Simulation summary

Formula, Space group, Case, Method, Remark, Calculated band gap [eV], measured
CaWO4, I41/a, -, EV93, -, 4.28, -
Cs2SnBr4I2, I4/mmm, -, HSEsol, -, 1.64, "Cs2SnBr4I2 (alloy, Fm-3m): band gap 1.63 eV (film, from diffuse reflectance spectra)"
Cu6MgGe, Cmmm, P4/mmm order, r²SCAN, -, 0.00, -
Zr3Cr2C2N3, I4mm, -, PBEsol+DMFT, -, 0.00, -
ordered EuRhAl4Si0.5Ge1.5, I4mm, P = 8 GPa, PBEsol, -, 0.00, -
Cu8Ag3, C2/m, -, PBEsol, -, 0.00, -
ordered Sr0.5Ca0.5Cu2O2, I-4m2, sheared by +6.75% between the [100] and [001] axes, HSE06, "doubtful: the cells may differ in a second way, such as a distortion that only some of them made, so their differences needn't come from the stated change", 2.89, -
Rh6Cu3AlIn2, C2/m, -, HSE06, -, 0.00, -
ZnSnBi2, Pmmn, -2% uniaxial strain along [001], r²SCAN, -, 0.00, -
Zr6FeCd5, Immm, -, r²SCAN, -, 0.00, -
Zn4AlGaO7, P63/mmc, (0001) plane strained biaxially by -3%, LC-ωPBE, -, 8.70, -
RuAuNi4Si6, Pmm2, -, HISS+SOC, -, 0.00, -